* monoclinic silicon monoselenide (SiSe) in C2/m: r2SCAN+rVV10 total magnetic moment per atom 0.0 Bohr magnetons per atom
* tetragonal Au1 Mn2 V1 in P4/mmm: r2SCAN meta-GGA calculated density 9.74 g cm⁻³, formation energy with respect to competing phases -19 meV atom⁻¹, cohesion energy 3.93 eV/atom, density of states at the Fermi energy 0.69 per eV per atom
* monoclinic ordered In0.25Ga0.75N(10-1) in Cm: r2SCAN+rVV10 (remark: from the mean of two faces 1.0 eV apart) semi-local DFT electron affinity (EA) 4.28 eV, semi-local DFT ionization potential (IP) 5.66 eV
* YBe3 in R-3m: r2SCAN meta-GGA cell volume per atom 13 Å3/atom
* triclinic ordered Mg2.75Zn0.25PN in P1: r2SCAN meta-GGA total magnetic moment per atom 0.0 Bohr magnetons per atom
* orthorhombic Hf1 O6 Zr2 in Pca21: r2SCAN meta-GGA formation energy -3.7 eV/atom
* orthorhombic Al1 Cr1 O8 Ta2 in Cmm2: PBE0 computed energy gap 5.1 eV
* orthorhombic B4 Cr1 La1(211) in Pbam: r2SCAN meta-GGA γ_surf 2.0 J m-2
* HgOS in P21: r2SCAN+rVV10 shear modulus 10 GPa, modulus of elasticity in tension 27 GPa
* cubic Co4 Ta1 Zr1 in F-43m: r2SCAN meta-GGA total magnetic moment per atom 0.8 Bohr magnetons per atom
* triclinic Ga16 Ni1 O40 Sn6 Ti1(101) in P1, treated as non-magnetic: r2SCAN meta-GGA (remark: may be polar) γ_surf 1.2 J m-2
* orthorhombic B13 C2 Na1(010) in Imma: r2SCAN meta-GGA E_vac − E_VBM 2.7 eV
* tetragonal yttrium oxyiodide (YOI) in P4/nmm: r2SCAN+U ΔSCF, scaled to measurement estimated position of the lowest-energy 4f–5d absorption of trivalent cerium 3.20 eV
* orthorhombic Mo1 O8 V2 in Cmm2: HSE06 hybrid DFT computed energy gap 2.1 eV
* orthorhombic calcium ferrate(IV) (CaFeO3) in Pnma: r2SCAN+U cell volume per atom 11 Å3/atom
* rhombohedral Fe6 Ta6 Ti1(10-11) in R-3m: r2SCAN meta-GGA γ_surf 2.9 J m-2
* triclinic O40 Sn3 Te1 Ti16(011) in P1: r2SCAN meta-GGA γ_surf 0.9 J m-2
* BaSrTa2O7 in Immm: the study of doping limits (r2SCAN, against HSE06's band edges) p-type Fermi level limit above Ev 1.18 eV
* orthorhombic Be1 Cd2 Te3 in Cmc21: r2SCAN+rVV10 bulk elastic modulus 48 GPa
* orthorhombic Ca2 O3 Zn1 in Cmc21: r2SCAN meta-GGA formation energy -2.6 eV/atom
* tetragonal Ge1 Sr4 Te2 in I-42d: r2SCANh cell volume per atom 35 Å3/atom
* trigonal Ba1 O4 Zn3 in P3121: r2SCAN+rVV10 calculated density 5.99 g cm⁻³, formation energy with respect to competing phases 32 meV atom⁻¹, cohesion energy 4.27 eV/atom
* monoclinic S5 Te4(100) in C2: r2SCAN+rVV10 γ_surf 0.2 J m-2
* rhombohedral gallium(II) sulfide (GaS) in R3m: HSE06 hybrid DFT computed smallest valence-to-conduction band separation at the same k-point 2.51 eV; vs expt.: GaS (P63/mmc): smallest direct gap 2.92 eV (modulated reflectance at room temperature)